Computed values

Q: What does DFT (r2SCAN) give for ZrRh5In4 (P4/mmm)?
A: The mean atomic volume is 16.7 Å³ per atom.

Q: What does PET-OMat-S (machine-learned potential) give for orthorhombic Zn4CdSeTe4 (Imm2)?
A: The mean atomic volume is 29.6 Å³ per atom.

Q: What does DFT (r2SCAN) give for hexagonal CrTaGe (P-62m)?
A: The mean atomic volume is 14.4 Å³ per atom.

Q: What does DFT (r2SCAN) give for orthorhombic HfInAgS3 (Cmcm)?
A: The mean atomic volume is 23.2 Å³ per atom.

Q: What does MS0 give for BaMgCdPAs (Cmc21)?
A: The mean atomic volume is 25.3 Å³ per atom.

Q: What does hybrid DFT (HSE06) give for Fe2CoNi5 (Cmmm)?
A: The mean atomic volume is 11.4 Å³ per atom.

Task: estimate the DFT (r2SCAN) result for Li6SnSi2F18 (P3).
Answer: mean atomic volume 10.2 Å³ per atom

Task: estimate the DFT (r2SCAN) result for Li3MgO (R-3m).
Answer: mean atomic volume 13.8 Å³ per atom

Task: estimate the hybrid DFT (HSE06) result for trigonal Sn2MgCa2BaO8 (P-3).
Answer: mean atomic volume 14.6 Å³ per atom

Q: What does DFT (r2SCAN) give for cubic RhPd3Cr12 (Fm-3)?
A: The mean atomic volume is 12.3 Å³ per atom.

Task: estimate the rVV10 result for MoTlOI4 (C2) (remark: not the ground state).
Answer: mean atomic volume 32.1 Å³ per atom

Q: What does MACE-MPA-0 (machine-learned potential) give for tetragonal Cu4GdYb (I-4m2)?
A: The mean atomic volume is 17.1 Å³ per atom.

Task: estimate the PET-OMAD-S (machine-learned potential) result for Ir5Cu2 (Immm).
Answer: mean atomic volume 13.4 Å³ per atom

Experiment gives LiSrSb (Pnma) a volume of 27.29 Å³/atom (diffraction).
Q: What does DFT (LDA) give for LiSrSb (P4/nmm)?
A: The mean atomic volume is 25.9 Å³ per atom.

Task: estimate the DFT (r2SCAN) result for monoclinic AlInAu3 (P21/m).
Answer: mean atomic volume 19.0 Å³ per atom

Task: estimate the hybrid DFT (HSE06) result for tetragonal LuLaO2Te (I4mm).
Answer: mean atomic volume 20.2 Å³ per atom